We ran PET-OMat-S (machine-learned potential) on SnTiC2 in R-3m and found that its V/N is 12.0 Å3/atom.
When Na2TaNbO6 in R-3 is calculated with SevenNet-l3i5 (machine-learned potential) (remark: without LO-TO splitting), the highest phonon wavenumber at q = 0 (without LO–TO splitting) is 888 cm-1.
We ran PBE+rVV10L on manganese monoselenide in P63/mmc (remark: not the ground state) and found that its ΔEf is -0.35 eV atom⁻¹. Experiment gives MnSe (cubic, Fm-3m) a formation enthalpy of -155.6 kJ/mol (298 K).
We ran GW (G₀W₀@PBEsol) on cubic lanthanum scandium oxide and found that its calculated minimum direct band gap is 3.959 eV. Experiment gives LaScO3 (Pnma) a band gap of 6.0 eV (onset of optical conductivity).
When CoNiSi4 in R-3m (-1.5% uniaxial strain along [0001]) is calculated with GGA-PBE, the average DOS within approximately ±0.2 eV of the Fermi level is 0.177 states/eV per atom.
We ran SevenNet-l3i5 (machine-learned potential) on NbCu in R-3m and found that its softest optical mode frequency at q = 0 (negative if unstable) is 91.43 cm-1.
When α-disodium disulfide (+3% uniaxial strain along [11-20]) is calculated with DFT-LDA, the hole eff. mass (directional harmonic avg.) is 0.970 m₀.
We ran GGA-PBE on Fe3NiB4 in Cm and found that its magnetic moment is 0.21 μB per atom.
We ran GGA-PBE on Pb4MgS4Se in Cm and found that its electron effective mass m* is 0.24 m₀.
We ran GGA-PBE on niobium(IV) oxide in I41/amd and found that its average DOS within approximately ±0.2 eV of the Fermi level is 0.235 states/eV per atom.
When Co4Al3Si in R3 (+0.8% biaxial strain in the (0001) plane) is calculated with r²SCAN, the calculated band gap is 0.00 eV.
We ran GGA-PBE on HgZn2Sn3P6 in P-4m2 (-1.5% biaxial strain in the (001) plane) and found that its V/N is 23.8 Å3/atom.
When Li7TaO6 in R3 is calculated with r²SCAN, the calculated minimum direct band gap is 5.110 eV.
When rock-salt niobium(IV) carbide in Fm-3m (at 4.5 GPa) is calculated with optB88-vdW (remark: without LO-TO splitting), the highest phonon wavenumber at q = 0 (without LO–TO splitting) is 535 cm-1. As measured, NbC (Fm-3m) at ambient pressure has a zone-centre TO phonon of 17 THz, or 567 cm⁻¹ (zone-centre optical mode, TO and LO not distinguished).
When CdHg2Zn2Te5 in Imm2 (+0.75% uniaxial strain along [100]) is calculated with r²SCAN (remark: without LO-TO splitting), the highest phonon wavenumber at q = 0 (without LO–TO splitting) is 176 cm-1.
When a 2D sheet of InGa5Te5Se (+1.5% biaxial strain in its plane) is calculated with r²SCAN (remark: doubtful), the VBM depth below vacuum is 5.60 eV.
When a sheet of InGaS2 (-2% biaxial strain in its plane) is calculated with GGA-PBE (remark: doubtful), the hole eff. mass (directional harmonic avg.) is 3.275 m₀.
We ran GGA-PBEsol on Sc5In2N7 in C2/m and found that its calculated minimum direct band gap is 0.826 eV.
We ran LAK on TaNbCN in P4/mmm and found that its calculated band gap is 0.00 eV.
When a 2D sheet of tungsten(IV) telluride is calculated with WC, the electron effective mass m* is 0.32 m₀.
We ran PBE+U on Sr2LaNi4O8 in Amm2 and found that its largest local spin magnetic moment μ_spin is 1.720 μB.
When cubic Laves phase lanthanum dialuminide in Fd-3m is calculated with revPBE, the average DOS within approximately ±0.2 eV of the Fermi level is 0.641 states/eV per atom.
We ran PET-MAD-S 1.6 (machine-learned potential) on Ag5CuSn2 in Pm and found that its V/N is 18.1 Å3/atom.
We ran PET-OMAD-S (machine-learned potential) on ScGa2AlO6 in R3 (-1.2% uniaxial strain along [0001]) and found that its E_strain is 1.056 meV per atom and its σ_uniaxial (tensile > 0) is -2.861 GPa.